Formula; Space group; Case; experimental value; Theory; Result
LuSH; No. 194; -; -; HSE06; calculated Eg (direct) 2.808 eV
LaAlO3; No. 74; -; LaAlO3 (perovskite, R-3c): band gap = 5.6 eV; HSE06; calculated Eg (direct) 5.282 eV
In2ZnGeN4; No. 82; -; -; PBEsol; calculated Eg (direct) 0.333 eV
Bi2In2S5O; No. 1; under biaxial strain of -0.75% in the (010) plane; -; PBEsol; calculated Eg (direct) 1.643 eV
spinel CdIn2O4; No. 227; -; -; PBE0; calculated Eg (direct) 3.325 eV
AgTeO; P1; -; -; HSE12; calculated Eg (direct) 2.313 eV
InSbTe3; No. 160; -; -; TASK; calculated Eg (direct) 1.034 eV
In3Al3P5Sb; Cm; -; -; HISS; "calculated Eg (direct) 1.933 eV; hole conductivity effective mass (directional harmonic mean) 0.317 mₑ"
SrCu2O2; No. 141; under biaxial strain of +1.5% in the (001) plane; unstrained SrCu2O2 (I41/amd): band gap = 3.3 eV (298 K); mBJ; calculated Eg (direct) 2.155 eV
K2BeO2; No. 139; -; -; HSEsol; calculated Eg (direct) 4.213 eV
1T-SnSe2; No. 164; +1.5% axial strain in the [1-100] direction; unstrained SnSe2 (CdI2 type, P-3m1): smallest direct gap = 1.62 eV (single crystal, 300 K, forbidden direct transitions, optical absorption edge); HSE12; calculated Eg (direct) 2.029 eV
KClF6; No. 148; -; -; PBEsol; calculated Eg (direct) 3.380 eV
Hg2Te2Se3S; No. 8; under biaxial strain of +0.75% in the (001) plane; -; rVV10; calculated Eg (direct) 0.289 eV
Rb2KTlI4; P2/m; +2.4% uniaxial strain along [100], other dimensions held; -; rev-vdW-DF2; calculated Eg (direct) 3.403 eV
ordered Sc0.5Al0.5N; No. 166; at 12 gigapascals; -; DD-r²SCANH; calculated Eg (direct) 3.915 eV
Li2CdZnSb2; No. 160; -; -; M06-SX; calculated Eg (direct) 1.109 eV
MgIn2SnAs4; No. 121; under biaxial strain of +1.5% in the (001) plane; -; HSE06; "calculated Eg (direct) 0.689 eV; strain energy 2.868 meV per atom; mean in-plane stress (negative in compression) 1.075 GPa"
AlN; Fm-3m; -1.5% biaxial strain in the (111) plane, other dimensions held; AlN (F-43m): smallest direct gap = 5.93 eV (film, spectroscopic ellipsometry); r²SCANh; calculated Eg (direct) 7.769 eV
Ga5Al2SbAs6; R3m; +1% uniaxial strain along [11-20]; -; HISS+SOC; "calculated Eg (direct) 0.705 eV; strain energy 0.977 meV per atom; tension-positive uniaxial stress 1.303 GPa"
4H-SnS2; P63mc; +2.25% shear strain between [1-100] and [11-20]; unstrained SnS2 (P-3m1): smallest direct gap = 2.88 eV (optical measurement); rVV10; calculated Eg (direct) 1.178 eV
Sr2MgCrO6; No. 87; -; -; LDA; calculated Eg (direct) 0.431 eV
SrCa2F6; No. 162; -; -; HISS; calculated Eg (direct) 9.978 eV
Rb2CaZnF6; No. 225; using the Rb2CaCdF6 cell parameters; -; r²SCAN; calculated Eg (direct) 6.297 eV
delafossite AgAlO2; R-3m; +1.5% biaxial strain in the (10-10) plane, other dimensions held; -; HSE06; calculated Eg (direct) 4.191 eV
ZrSnPtS6; No. 156; -; -; rVV10; calculated Eg (direct) 1.162 eV
Ir2SbAsSe2; No. 4; -2.25% [001] uniaxial strain, lateral dimensions fixed; -; r²SCAN0; calculated Eg (direct) 2.945 eV
RbK2NaCl4; No. 10; -; -; HSE06; "calculated Eg (direct) 6.142 eV; hole conductivity effective mass (directional harmonic mean) 1.654 mₑ; Hill-averaged shear modulus GH 9.52 GPa; E_Hill 24.20 GPa; VRH Poisson's ratio 0.272; polycrystalline P-wave velocity 3.718 km s⁻¹"
KSrCO3F; No. 187; -; optical gap = 6.36 eV (single crystal, UV transmission cut-off wavelength); PBEsol; calculated Eg (direct) 4.193 eV
K2SeSO5; No. 1; -; -; evGW0@r²SCAN; calculated Eg (direct) 7.566 eV
2H-SiC; P63mc; -1.5% biaxial strain in the (11-20) plane; unstrained SiC (cubic, F-43m): smallest direct gap = 6.0 eV (300 K); HSE06; calculated Eg (direct) 4.972 eV
K2Li2PtO4; No. 12; +0.5% axial strain in the [001] direction; -; HSE06; "calculated Eg (direct) 3.317 eV; strain energy 0.088 meV per atom; tension-positive uniaxial stress 0.462 GPa"
LaYO2H2; P-4m2; -; -; HSE06; calculated Eg (direct) 4.786 eV